## TaVCN (P4/mmm)
DFT-r2SCAN results
V/N: 10.0 Å^3/atom

## LiFe6Ge3Si (R3m), -1.2% uniaxial strain along [0001]
DFT-PBE results
V/N: 12.6 Å^3/atom

## ZrNbF6 (Fm-3m, cubic), +0.5% equibiaxial strain in (111)
SevenNet-l3i5 (machine-learned potential) results
V/N: 19.1 Å^3/atom

## Pd6GeSi2 (P-6)
DFT-PBE results
V/N: 14.8 Å^3/atom

## ordered In0.8Ga0.2As0.4Sb0.6 (Cm, monoclinic)
PET-OMat-S+D3(BJ) (machine-learned potential) results
V/N: 31.1 Å^3/atom

## Sr2RuNbO6 (P4/mmm)
DFT-PBE results
V/N: 13.0 Å^3/atom

## Zn3InGaO6 (R3m, rhombohedral), +1.2% equibiaxial strain in (0001)
DFT-PBEsol results
V/N: 12.0 Å^3/atom

## LiFeAs2O7 (C2)
vdW-DF-C09 results
V/N: 11.8 Å^3/atom

## ordered Ge0.1Si0.9 (Cm, monoclinic), pressure: 1.5 GPa
Tersoff (force field) results
V/N: 20.0 Å^3/atom

## YGaGe (P-62m)
PET-OMAD-S (machine-learned potential) results
V/N: 20.2 Å^3/atom

## ordered Mg0.5Cd0.25Zn0.25Te (P3m1, trigonal)
PET-OMAD-S+D3(BJ) (machine-learned potential) results
V/N: 30.9 Å^3/atom

## ordered Pt2Ge0.75Si0.25 (Pmm2, orthorhombic)
DFT-r2SCAN results
V/N: 15.6 Å^3/atom

## Al2Rh (P4/mmm, tetragonal)
DFT-r2SCAN results
V/N: 16.8 Å^3/atom

## AgBiPI (Pm), at 1.5 GPa
DFT-PBE results
V/N: 27.1 Å^3/atom

## Fe2SbTe (P-6m2, hexagonal), uniaxial strain ε = +1.6% along [0001]
PET-OMat-S (machine-learned potential) results
V/N: 18.5 Å^3/atom

## WReS4 (P-6m2, hexagonal), pressure: 1 GPa
DFT (LDA) results
V/N: 16.6 Å^3/atom

## LiIr2Tl (P63/mmc, hexagonal)
SevenNet-l3i5 (machine-learned potential) results
V/N: 17.1 Å^3/atom

## Ga4NPAs2 (R3m, rhombohedral)
DFT-r2SCAN results
V/N: 19.2 Å^3/atom

## Ag2Ta2P3Cl3 (Amm2)
WC results
V/N: 18.6 Å^3/atom

## Ru3HgC (Pm-3m, cubic)
PET-OMat-S (machine-learned potential) results
V/N: 13.8 Å^3/atom

## Ag5CuSn2 (Pm, monoclinic)
DFT (LDA) results
V/N: 16.9 Å^3/atom

## Ti2W3 (Fmmm, orthorhombic), -2.25% equibiaxial strain in (010)
DFT-r2SCAN results
V/N: 15.6 Å^3/atom

## ordered NiSi0.75Ge0.25 (Pm, monoclinic), -2.4% equibiaxial strain in (010)
DFT-PBE results
V/N: 12.5 Å^3/atom

## PtTe2 (P-3m1)
optB88-vdW results
V/N: 25.9 Å^3/atom
lab value: volume 24.43 Å³/atom (diffraction)

## PdSn4 (Ccce, orthorhombic)
vdW-DF-C09 results
V/N: 24.4 Å^3/atom
lab value: volume 23.55 Å³/atom (diffraction)

## AlB3N4 (P-6m2, hexagonal), pressure: 1.5 GPa
GFN1-xTB (tight binding) results
V/N: 10.7 Å^3/atom

## CaFe6Bi2 (P3m1, trigonal)
DFT-PBE results
V/N: 16.8 Å^3/atom

## α-Sc
PET-MAD-S 1.6 (machine-learned potential) results
V/N: 25.2 Å^3/atom
lab value: volume 24.97 Å³/atom (diffraction)

## PtReS4 (P2/m), at 4 GPa
rev-vdW-DF2 results
V/N: 16.9 Å^3/atom

## RhCo (Imma, orthorhombic)
MACE-MPA-0 (machine-learned potential) results
V/N: 12.9 Å^3/atom

## Mn2NiCuSb2 (R3m), +1.6% uniaxial strain along [0001]
PET-OMat-S (machine-learned potential) results
V/N: 18.3 Å^3/atom

## cubic BaNbO3, -2% equibiaxial strain in (001)
MACE-MPA-0 (machine-learned potential) results
V/N: 13.9 Å^3/atom
lab value: unstrained BaNbO3 (Pm-3m): volume 13.18 Å³/atom (diffraction)